Computed values

Ir1 La1 Lu5 Se2 (Amm2), cell parameters taken from LaLu5IrTe2; DFT-r2SCAN; average nearest-neighbor distance 2.927 angstrom; mean Se-site bond distance (CN = 9) 3.214 angstrom
ordered MgSn0.5Ge0.5P2 (I-4); HSE03; V/N 23.5 Å3/atom
Br6 Mn1 Ru1 (C2/m), -0.8% biaxial strain parallel to (010); r2SCAN+rVV10; V/N 26.9 Å3/atom
orthorhombic perovskite KNbO3, sheared by +1.5% between the [001] and [100] axes; mBJ (remark: doubtful: the cells may differ in a second way, such as a distortion that only some of them made, so their differences needn't come from the stated change); electron effective mass m* 0.69 m₀
Ba6 K3 O3 P2 Sb1 (C2/m); DFT-HSE06; calculated smallest direct gap 1.130 eV; reciprocal of the direction-averaged inverse hole effective mass 0.244 m₀
VW5Sn2 (P-4m2); MACE-MPA-0 (machine-learned potential) (remark: without LO-TO splitting); ω_max(Γ) 206 cm^-1
Ge1 Ti1 V1 (I4/mmm), sheared by +2.25% between the [100] and [001] axes; DFT-PBEsol; DOS near EF (about ±0.2 eV) 0.580 states/eV per atom; elastic strain energy 1.928 meV per atom; τ 1.878 GPa
Al5 Ga2 P7 (R3m); DFT-HSE06; calculated smallest direct gap 3.018 eV
Co1 H6 K2 Mg1 (P-3m1); PET-OMAD-S (machine-learned potential); V/N 14.1 Å3/atom
ordered SnSe0.5Te0.5, nanosheet; DFT-r2SCAN; E_vac − E_CBM 3.34 eV
Ge1 O4 Zr1 (P4/nbm), +1% biaxial strain parallel to (001); PET-OMAD-S (machine-learned potential); elastic strain energy 2.632 meV per atom; average in-plane stress (σxx + σyy)/2 (tensile > 0) 4.048 GPa
Co2 Si3 W1 (P-4m2); PET-OMat-S (machine-learned potential); V/N 13.7 Å3/atom
Ag4Ge2S4TeSe (Cm), -1% biaxial strain in the (001) plane; DFT-HSE06; calculated bandgap 1.46 eV
rhombohedral LaGaO3 (R-3c), +3.6% shear strain between [0001] and [1-100]; DFT-r2SCAN; electron effective mass m* 0.47 m₀
ordered Sn0.5Ge0.5S0.5Se1.5 (P21/m); rev-vdW-DF2; V/N 23.9 Å3/atom
Mn1 Ni4 Pt3 (P4/mmm); DFT (LDA) (remark: not the ground state; doubtful: the cell isn't fully relaxed; without LO-TO splitting); ω_max(Γ) 279 cm^-1
KGdO2 (R-3m); DFT-PBEsol; largest atomic spin magnetic moment 6.772 μ_B
La2 Ni1 Pt1 (Pmc21); DFT-r2SCAN; volumetric mass density 9.169 g/cm³; average nearest-neighbor distance 2.923 angstrom; lattice constant a 4.501 angstrom; unit-cell edge length b 5.716 angstrom; cell length c 7.484 angstrom; mean Ni-site bond distance (CN = 9) 3.017 angstrom
Ge1 Mn1 O6 Sc2 (R3); DFT-r2SCAN; electron effective mass m* 0.57 m₀
La2 Mg1 O6 Si1 (R-3); SCAN; calculated smallest direct gap 4.780 eV
M-fergusonite LuNbO4, uniaxial strain ∥ [010]: -2%; DFT-PBEsol (remark: doubtful); electron effective mass m* 1.56 m₀
Ni1 O6 Se1 Sr1 (P312); DFT-PBEsol; K0 116 GPa
La2 Pd3 Sb4 Zn1 (P-4m2); PBEsol+DMFT; largest local d moment surviving at long times in the paramagnet 0.019 μ_B; max. d-shell μ_inst 0.690 μ_B; quasiparticle mass renormalization 1.007
ordered Fe7Al0.5Ga0.5 (Cmmm); DFT-PBEsol; vL (polycrystal) 6.096 km/s; vt (polycrystal) 3.304 km/s; Debye temperature (elastic) 491.2 K
U2Rh2Sn (P4/mbm), +4.5% biaxial strain in the (001) plane; DFT-PBEsol (remark: doubtful: the average over energy may be far from the value at the Fermi level itself, and can even change the other way); DOS near EF (about ±0.2 eV) 2.166 states/eV per atom
C2 Cd1 Hf3 (P63/mmc), +2.4% biaxial strain in (11-20), no Poisson relaxation; DFT-r2SCAN (remark: doubtful); elastic strain energy 18.93 meV per atom
BNH5Cl (Cmc21); rev-vdW-DF2; V/N 9.8 Å3/atom [experimental value: volume = 10.29 Å³/atom (150 K, diffraction)]
Ge1 O4 Ti1 (Cmmm), cell parameters taken from SnGeO4; DFT-r2SCAN; Hill shear modulus 113.7 GPa; polycrystalline Young's modulus (Hill) 277.9 GPa; ν (Hill average) 0.222; vL (polycrystal) 8.171 km/s; vt (polycrystal) 4.886 km/s
Mn1 Pd10 (C2/m); PBEsol+SOC; net spin moment 0.45 μB/atom
C48H20I4 (P-1); DFT (LDA) (remark: doubtful); electron effective mass m* 3.03 m₀
Ti6O (P-31c); DFT-HSE06; calculated bandgap 0.00 eV
S1 Se1 Ti1 (I212121), uniaxial strain ∥ [010]: -1%; GW (G₀W₀@PBE); calculated smallest direct gap 2.619 eV